C2H2N10Rb2 in P2_1/c, monoclinic was studied in r²SCAN+rVV10, where its V/N equals 13 A^3/atom. Experiment gives it a volume of 13.02 Å³/atom (100 K, diffraction).

Within r²SCAN, Er3Ga9Pt2 in Immm, orthorhombic is found to have a stiffness coefficient c11 of 180 GPa, a stiffness coefficient c12 of 62.6 GPa, a stiffness coefficient c13 of 66.6 GPa, a stiffness coefficient c22 of 149 GPa, a stiffness coefficient c23 of 64.7 GPa and a stiffness coefficient c33 of 209 GPa.